[SevenNet-l3i5 (machine-learned potential)] rhombohedral Nd2AlGaO6 in R-3, under biaxial strain of +3% in the (0001) plane: V/N = 11.8 Å³ per atom
[PBEsol] cubic Pt2SiO4 in Fd-3m, lattice parameters set to Ni2SiO4 values: density of states within about 0.4 eV of the Fermi energy = 0.696 states/eV per atom
[rev-vdW-DF2] Mo2SeTe3 in P-3m1, P-3m1 order with 20% unlike pairs (remark: doubtful): electron effective mass = 0.76 m_e
[SevenNet-l3i5 (machine-learned potential)] Ni3CuAl4 in R-3m, +1% biaxial strain in the (0001) plane: V/N = 12.4 Å³ per atom
[PBEsol] tetragonal SrSnO3 in I4/mcm, under biaxial strain of +3% in the (100) plane: electron effective mass = 0.28 m_e
[PBEsol] tetragonal Sr2HfTiO6 in P4/m, [001] axis strained uniaxially by -1%: average transverse strain = 0.291 %
[r2SCAN] tetragonal GaBP2 in P-4m2: hole conductivity effective mass (directional harmonic mean) = 0.264 m_e, Voigt–Reuss–Hill shear modulus = 85.44 GPa, Young's modulus (Voigt–Reuss–Hill average) = 207.5 GPa, elastic constant C11 = 241.7 GPa, elastic constant C12 = 37.44 GPa
[HSE06] cubic Na2LiScCl6 in Fm-3m: calculated electronic band gap = 5.28 eV
[rev-vdW-DF2] rhombohedral PbSb2Te4 in R-3m, under biaxial strain of +1.5% in the (0001) plane: strain energy per atom = 2.867 meV/atom, mean biaxial stress (tension positive) = 0.908 GPa
[MACE-MPA-0 (machine-learned potential)] trigonal Cd2ZnS3 in P3m1: bulk modulus B0 = 54 GPa
[PBE+D3(BJ)] monoclinic HfTiS4 in P2/m, shear strain of +1.5% between the [010] and [001] directions: avg. NN distance rNN = 2.445 Å, distance from sulfur to the closest atom in its first coordination shell = 2.433 Å, longest S bond length in the first coordination shell = 2.521 Å
[r2SCAN] cubic VO2 in Fm-3m: V/N = 8.7 Å³ per atom; vs expt.: VO2 (P21/c): volume = 9.84 Å³/atom (diffraction)
[SCAN] rhombohedral Al4Se3 in R-3m: calculated electronic band gap = 0.00 eV
[SCAN] orthorhombic Y2Sc5GaN8 in C222: electron effective mass = 0.28 m_e
[PET-OMAD-S+D3(BJ) (machine-learned potential)] rhombohedral In2TeSe in R3m: elastic constant C44 = 12.34 GPa, Poisson's ratio (Hill) = 0.294
[PBEsol] CrPCl, two-dimensional (2D) nanosheet, uniaxial ΔL/L0 = +3% along the in-plane direction orthogonal to a shortest lattice vector: magnetic moment per atom = 0.67 μB/atom
[PBE] NbSiC2 in P3m1: V/N = 12.4 Å³ per atom
[PBE] orthorhombic PbHg2Zn2S5 in Imm2: electron effective mass = 0.49 m_e
[PET-MAD-S 1.6 (machine-learned potential)] trigonal HfNbAlC in P-3m1, P-3m1 ordering, 17% unlike pairs: V/N = 15.4 Å³ per atom
[PBEsol] trigonal SrBa2F6 in P-3m1: heat of formation = -3.91 eV per atom
[PBE] rhombohedral SnPbSTe in R3m (remark: doubtful: it includes the strain energy of another functional's geometry): heat of formation = -0.37 eV per atom
[PBE] tetragonal Sc2AlN3 in I4/mmm: lowest zone-center optical phonon frequency (negative if imaginary) = 74.89 1/cm
[PBE+D4] trigonal Te: bulk modulus B0 = 38 GPa; vs expt.: bulk modulus = 22 GPa (trigonal)
[PET-MAD-S 1.6 (machine-learned potential)] monoclinic Cd5Hg5S2Se8 in Cm (remark: without LO-TO splitting): maximum zone-center phonon frequency (no LO-TO splitting) = 260 1/cm
[LDA] cubic As in Pm-3m: bulk modulus B0 = 94 GPa; vs expt.: As (R-3m): bulk modulus = 41.2 GPa (single crystal, single-crystal X-ray diffraction in helium at room temperature)
[r2SCAN] cubic perovskite RbMgF3 in Pm-3m: V/N = 13.3 Å³ per atom
[PET-OMat-S (machine-learned potential)] trigonal Mg2Zn2S3Se in P3m1: Voigt–Reuss–Hill shear modulus = 22.42 GPa, Young's modulus (Voigt–Reuss–Hill average) = 59.55 GPa, elastic constant C11 = 91.29 GPa, elastic constant C12 = 45.40 GPa, elastic constant C13 = 35.86 GPa, elastic constant C33 = 102.5 GPa
[r2SCAN] hexagonal B2NP in P-6m2 (remark: doubtful: it includes the strain energy of another functional's geometry): heat of formation = 0.13 eV per atom
[PBE+D3(BJ)] orthorhombic W3MoSe4Te4 in Pmm2, under biaxial strain of +1.5% in the (010) plane: a = 3.445 Å, b-axis lattice constant = 13.30 Å, c-axis length = 5.952 Å, mass density = 8.973 g/cm3, avg. NN distance rNN = 2.604 Å, distance from molybdenum to the closest atom in its first coordination shell = 2.557 Å
[PBEsol] trigonal InAlBN3 in P3m1 (remark: doubtful): orientationally averaged electronic relative permittivity εr,∞ = 6.201, mean long-wavelength refractive index = 2.490
[PBEsol] ZrSi2O6 in C222, at 2 GPa: V/N = 16.8 Å³ per atom
[PBE] tetragonal Mg2CdSbCl3 in P4/mmm (remark: doubtful): density of states within about 0.2 eV of the Fermi energy = 0.016 states/eV per atom